First-principles data

Within PBEsol, Mo1 O6 Ta1 V1 in P42nm (remark: not the ground state; doubtful) is found to have a mean atomic volume of 11 Å³ per atom. Li3 S3 Ta1 Te1 in R3m was studied in r²SCAN, where its mean atomic volume equals 29 Å³ per atom. Within PBEsol, Zr10Cu4InGa in Cmmm is found to have a mean atomic volume of 19 Å³ per atom. Ga1 La1 Pt1 Si1 in Cmcm was studied in HSE06, where its mean atomic volume equals 20 Å³ per atom. Within HSE06, ordered Rb0.5K0.5HSO3 in P1 (-3% uniaxial strain along [001]) is found to have a mean atomic volume of 15 Å³ per atom. Ca3PdGa3Ge2 in P-62m was studied in r²SCAN, where its mean atomic volume equals 20 Å³ per atom. SrMoO3 in Imma (+0.8% biaxial strain in the (001) plane) was studied in HSE06, where its mean atomic volume equals 12 Å³ per atom. Within rev-vdW-DF2, Pt1 Se4 Ta1 in C2/m is found to have a mean atomic volume of 23 Å³ per atom. Within HSE06, Al1 Cu1 Ga4 Te8 in P-42m (-1.5% uniaxial strain along [001]) is found to have a mean atomic volume of 30 Å³ per atom. In in R-3m was studied in HSE06, where its mean atomic volume equals 27 Å³ per atom. As measured, In (I4/mmm) has a volume of 25.49 Å³/atom (diffraction). Ag1 Cu4 Ru2 in R3m (+2.25% biaxial strain in the (0001) plane) was studied in r²SCAN, where its mean atomic volume equals 13 Å³ per atom. Within MEAM (force field), Co7 Ti3 in C2/m is found to have a mean atomic volume of 12 Å³ per atom. C31H19N3 in Cc (at 3 GPa) was studied in PET-OMat-S+D3(BJ) (machine-learned potential), where its mean atomic volume equals 9 Å³ per atom. Experimentally, C31H19N3 (Cc) at ambient pressure has a volume of 10.31 Å³/atom (102 K, diffraction). ScAlGe in Cmcm was studied in PBEsol, where its mean atomic volume equals 18 Å³ per atom. Within HSE06, NbZrInAl in P4mm is found to have a mean atomic volume of 19 Å³ per atom. Within PBEsol, Li3MgRh4Zn4 in Cm is found to have a mean atomic volume of 13 Å³ per atom. Within HSE06, B4 Mg1 in Pnma (+1.2% biaxial strain in the (100) plane) is found to have a mean atomic volume of 9 Å³ per atom. When unstrained B4 Mg1 (Pnma) is measured, the volume is 9.04 Å³/atom (diffraction). Within SevenNet-0 (machine-learned potential), Ga6S2OSe6 in Imm2 is found to have a mean atomic volume of 24 Å³ per atom. Within EAM (force field), Ta in R-3m is found to have a mean atomic volume of 18 Å³ per atom. Measurements on Ta (P-421m) find a volume of 18.44 Å³/atom (295 K, diffraction). Within HSE06, Bi1 Br6 Cs1 Sn1 in P-31c is found to have a mean atomic volume of 45 Å³ per atom. O2 S1 in P21 (at 0.5 GPa) was studied in r2SCAN+D3(BJ), where its mean atomic volume equals 17 Å³ per atom. When O2 S1 (Aea2) at ambient pressure is measured, the volume is 18.45 Å³/atom (143 K, diffraction). Ca2 Ga2 O5 in Ima2 (+1.2% uniaxial strain along [010]) was studied in PET-OMAD-S (machine-learned potential), where its mean atomic volume equals 12 Å³ per atom. Within r²SCAN, Cd2 Hg1 Sn2 Te5 in P1 is found to have a mean atomic volume of 30 Å³ per atom. Within r2SCAN+rVV10, Ti10TaNb in C2/m (+3.6% biaxial strain in the (001) plane) is found to have a mean atomic volume of 18 Å³ per atom. O6 Ru1 Sr2 Y1 in C2/m was studied in WC, where its mean atomic volume equals 14 Å³ per atom. C1 I2 Se4 in Pna21 was studied in HSE06+D3, where its mean atomic volume equals 32 Å³ per atom. Within PBEsol, Sn3Se4 in C2/m (-1% biaxial strain in the (001) plane) is found to have a mean atomic volume of 27 Å³ per atom. Ba3 Cd2 Pd2 in Immm was studied in PBEsol, where its mean atomic volume equals 31 Å³ per atom. Within PBEsol, ordered LaP0.2As0.8 in Immm is found to have a mean atomic volume of 28 Å³ per atom. Within GFN1-xTB (tight binding), Mo1 S2 Se4 W2 in P3m1 (remark: doubtful: it relaxed to a cell whose proportions differ from the given one's by over 8%) is found to have a mean atomic volume of 19 Å³ per atom. Within MACE-MPA-0 (machine-learned potential), Ba1 S4 Se2 Ta2 in Cm (at 0.5 GPa) is found to have a mean atomic volume of 28 Å³ per atom. Co6 Ni5 Pt1 in Immm was studied in EAM (force field), where its mean atomic volume equals 11 Å³ per atom.